r2SCAN meta-GGA predicts that KBa₄Sb₃O [I4/mcm] (-1.5% biaxial strain in the (010) plane) has a volume per atom of 36.0 Å3/atom.
GFN1-xTB (tight binding) gives W3MoSe8 [P-6m2] (-3% biaxial strain in the (0001) plane) a volume per atom of 18.1 Å3/atom.
SevenNet-l3i5+D3(BJ) (machine-learned potential) predicts that LaYTa2O8 [P2] (+0.8% uniaxial strain along [001]) has a volume per atom of 13.1 Å3/atom.
DFT (PBE) gives 8H-zinc sulfide (+3% uniaxial strain along [0001]) a volume per atom of 20.5 Å3/atom. Experiment gives unstrained ZnS (8-layer polytype, P63mc) a volume of 19.71 Å³/atom (diffraction).
EAM (force field) predicts that CoNi₂Cu₂ [R-3m] (-1.5% biaxial strain in the (0001) plane) has a volume per atom of 11.1 Å3/atom.
MACE-MPA-0 (machine-learned potential) gives 4H-SiC [P63mc] a volume per atom of 10.6 Å3/atom. In experiments on SiC (R3m), the volume is 10.36 Å³/atom (diffraction).
SevenNet-l3i5 (machine-learned potential) predicts that Cd2HfZrO6 [Fm-3m] has a volume per atom of 14.1 Å3/atom.
PET-OMat-S (machine-learned potential) predicts that rock-salt gallium arsenide has a volume per atom of 19.5 Å3/atom. Experimentally, GaAs (F-43m) has a volume of 22.59 Å³/atom (diffraction).
CHGNet 0.3.0 (machine-learned potential) predicts that ScAlN2 [C2/m] (-1.6% biaxial strain in the (010) plane) has a volume per atom of 9.9 Å3/atom.
GFN1-xTB (tight binding) predicts that InGaAlP₃ [Cm] has a volume per atom of 23.1 Å3/atom.
DFT (PBEsol) gives YBiAl₂O₆ [I-42m] a volume per atom of 10.4 Å3/atom.
PET-OMat-S (machine-learned potential) predicts that PtSn₄ [Ccce] (+1% biaxial strain in the (001) plane) has a volume per atom of 25.1 Å3/atom. In experiments on unstrained PtSn4 (Ccce), the volume is 23.39 Å³/atom (diffraction).
DFT (PBE) gives Ti₃Ta₃Ru₄Cu₂ [P-3m1] (-2.4% biaxial strain in the (0001) plane) a volume per atom of 14.8 Å3/atom.
DFT (PBEsol) predicts that indium phosphide (InP) [I4/mcm] has a volume per atom of 20.1 Å3/atom. As measured, InP (F-43m) has a volume of 25.27 Å³/atom (diffraction).
DFT (PBEsol) gives VNbO₄ [Cmmm] a volume per atom of 10.8 Å3/atom.
DFT (PBEsol) predicts that ordered Sn₀.₅Ge₀.₅ [P3m1] has a volume per atom of 28.6 Å3/atom.